| compound | symmetry | experiment | theory | cell volume per atom [Å^3/atom] |
|---|---|---|---|---|
| Ca6SeS5 | C2/m, no. 12 | - | r2SCAN | 23.6 |
| tetragonal LaOCl | P4/nmm, no. 129 | volume 19.46 Å³/atom (diffraction) | r2SCAN | 19.6 |
| lithium strontium tantalum oxide (Li2SrTa2O7) | I4/mmm, no. 139 | volume 11.83 Å³/atom (diffraction) | r2SCAN | 11.8 |
| RbSr2Nb3O10 | P4/mmm | volume 14.48 Å³/atom (diffraction) | r2SCAN | 14.7 |
| potassium bismuth oxide (KBiO2) | C2/c, no. 15 | volume 18.92 Å³/atom (diffraction) | r2SCAN | 19.1 |
| magnesium cadmium oxide (MgCd3O4) | P-43m, no. 215 | - | r2SCAN | 15.1 |
| Hg2GeSiAs4 | I-4, no. 82 | - | r2SCAN+rVV10 | 24.4 |
| GaCu2ErSr2O7 | Ima2, no. 46 | - | r2SCAN | 12.8 |
| Au2SbF8 | C2/m, no. 12 | - | r2SCAN+rVV10 | 14.2 |
| HPC-Bi2O3 | - | Bi2O3 (P-421c): volume 16.88 Å³/atom (diffraction) | r2SCAN | 15.2 |
| CuY3SiSe7 | P63, no. 173 | - | r2SCAN | 23.1 |
| Al4CdAs4S | R3m, no. 160 | - | r2SCAN | 23.3 |
| CdHg2SeS2 | Cmc21, no. 36 | - | r2SCAN+rVV10 | 26.5 |
| magnesium zinc iron oxide (MgZnFe4O8) | R3m, no. 160 | - | r2SCAN+U | 10.6 |
| LiIO4 | P21/c, no. 14 | volume 14.40 Å³/atom (diffraction) | r2SCAN | 14.4 |
| Mg2Al3CrS8 | R-3m | - | r2SCAN | 18.8 |